First-principles data

| Crystal | Space group | System | observed | Theory | Remark | Result |
|---|---|---|---|---|---|---|
| SnICl | P4/nmm, No. 129 | - | - | r2SCAN+rVV10 | - | calculated electronic band gap 2.50 eV |
| LiOs | P4/nmm, No. 129 | (001) surface plane | - | GGA-PBE | - | E_vac − EF 2.66 eV |
| GaAs: GaAs with 2 N and 1 O added, and 1 As removed, in charge state +1, structure ba652e | - | - | - | r²SCAN | - | relative energy (starting structure = 0) -1.39 eV |
| arsenic pentoxide | C2/c, No. 15 | - | As2O5 (P212121): volume 12.07 Å³/atom (diffraction) | r²SCAN | - | V/N 11.4 Å3/atom |
| LuOs2AlC | Cmcm, No. 63 | - | - | r²SCAN | - | heat of formation -0.36 eV/atom |
| 0.5 µm layer of doped (1 × 10¹⁵/cm³) AlIn3As4 | - | - | - | golden-rule ionisation rates on PBE orbitals with energies matched to HSE06 | - | impact ionisation threshold for electrons 3.28 eV |
| chalcopyrite copper gallium telluride | - | - | - | r2SCAN+rVV10 | - | V/N 26.9 Å3/atom |
| BP doped to 10^20.35 cm⁻³ with carbon and heat-treated at 700 °C following growth at 1100 °C in 10^−1 bar of hydrogen with the anion chemical potential a fraction 0 of the way from the anion-poor to the anion-rich limit | - | - | - | VASP (PBEsol) | - | log₁₀ of the valence-band hole concentration in cm⁻³ 20.00; acceptor binding energy 0.0616 eV; log₁₀ of the charge carried by compensating defects in e per cm³ 19.79; solute supersaturation Δμ 0.823 eV |
| lithium potassium tungstate | P6_3, No. 173 | - | - | r2SCAN+rVV10 | - | calculated lowest direct bandgap 5.14 eV |
| Sr7Cu4S4 | P-3m1, No. 164 | (0001) surface plane | - | GGA-PBE | - | γ_surf 0.25 J m⁻² |
| Mg2SnSe4 | Pnma, No. 62 | - | - | HSE06 | - | calculated electronic band gap 2.37 eV |
| SrAlSiH | P3m1, No. 156 | (11-20) surface plane | - | r2SCAN+rVV10 | - | IP 4.15 eV |
| SmSI | R-3m | - | - | rev-vdW-DF2 | - | heat of formation -1.86 eV/atom |
| Hg(NO3)2 | Ccce | - | Hg(NO3)2 (phase not stated): density 4.3 g/cm³ (298 K) | r2SCAN+rVV10 | - | calculated density 5.58 g/cm3; energy relative to the most stable decomposition products 78 meV per atom; cohesive energy 3.35 eV/atom |
| MnCoAl4 | F222, No. 22 | - | - | r²SCAN | - | magnetization M 0.00 μB/atom |
| WSe2 with Ta impurities at 10^19.9 cm⁻³, grown at 500 °C under conditions corresponding to 0.6 on a scale from anion-poor (0) to anion-rich (1) | - | - | - | VASP (PBEsol with hybrid band edges) | an upper limit | log₁₀ of the charge carried by compensating defects in e per cm³ 12 |
| Pd3Sn overlayer on Rh(111) (+1.5% strain, 170 °C) | - | - | - | RPBE | - | lowest ΔE for place exchange with the second layer 0.55 eV |
| Ni4Sb | I4/m | (121) surface | - | learned potential, on a structure that it relaxed and DFT didn't | - | MLIP adsorption energy E_ads of C at the MLIP-relaxed geometry 2.16 eV; MLIP adsorption energy E_ads of O at the MLIP-relaxed geometry 0.25 eV; carbon adsorption energy minus oxygen adsorption energy with structures relaxed and evaluated by a machine-learning potential 1.91 eV |
| tantalum-doped WS2 with a dopant concentration of 10^20.62 cm⁻³, grown at 1100 °C with anion share 0.75 and a hydrogen partial pressure of 10^0 bar | - | - | - | VASP (PBEsol) | hydrogen from H2 or its compound with the anion, whichever gives it the lower chemical potential; in holes, at the solubility limit | base-10 logarithm of the doping limit per cm³ 20.97 |
| magnesium tantalate | P-31m, No. 162 | - | MgTa2O6 (P42/mnm): optical gap 4.28 eV (at an unstated temperature, from the absorption edge in transmission, on a single crystal) | r²SCAN | - | calculated lowest direct bandgap 4.37 eV |
| copper dichromate | Cmcm, No. 63 | neutral V_O | - | r2SCAN+U | - | change in total supercell magnetisation on introducing a vacancy 2 μ_B |
| barium carbonate | R3m, No. 160 | - | - | r²SCAN | - | magnetization M 0.00 μB/atom |
| B4O5S | P2_1/m, No. 11 | - | - | r2SCAN+rVV10 | - | calculated lowest direct bandgap 4.77 eV |
| SrLaSb | I4/mmm, No. 139 | - | - | r²SCAN | - | calculated density 5.47 g/cm3; energy relative to the most stable decomposition products 11 meV per atom; cohesive energy 3.82 eV/atom; N(EF) 0.68 per eV per atom |
| BaPt | Pm-3m, No. 221 | - | BaPt (P63/mmc): volume 30.01 Å³/atom (293 K, diffraction) | the learned potential PET-MAD, at its own relaxed structure and not DFT's | - | MLIP-relaxed volume 28.19 Å3/atom; E_f (MLIP energies, MLIP-relaxed geometries) -0.797 eV/atom; MLIP energy above competing phases (MLIP-relaxed structures) 115 meV per atom |
| Zn2ScO2N | Cmcm, No. 63 | - | - | HSE06+D3 | - | heat of formation -1.74 eV/atom |
| BiCd2O2(PO4) | Pna2_1, No. 33 | - | - | r²SCAN | - | calculated density 6.67 g/cm3; energy relative to the most stable decomposition products -19 meV per atom; cohesive energy 4.29 eV/atom |
| NbCo2B | Cmcm, No. 63 | - | - | r²SCAN | - | V/N 10.9 Å3/atom |
| RbYO2 | P6_3/mmc, No. 194 | - | - | r²SCAN | - | heat of formation -2.96 eV/atom |
| 2:1 CN:As mixed monolayer on the carbon face of cubic (3C) SiC(111) strained by −2.5% | - | - | - | Our DFT code (LDA) | - | grafting energy 0.320 eV per site; ionisation potential 9.84 eV; electron affinity χs 8.71 eV |
| Gd3Rh4As4 | Pmmm, No. 47 | - | - | r²SCAN | - | heat of formation -1.12 eV/atom |
| tungsten triboride | C2/m, No. 12 | (001) surface plane | - | r²SCAN | - | γ_surf 2.17 J m⁻² |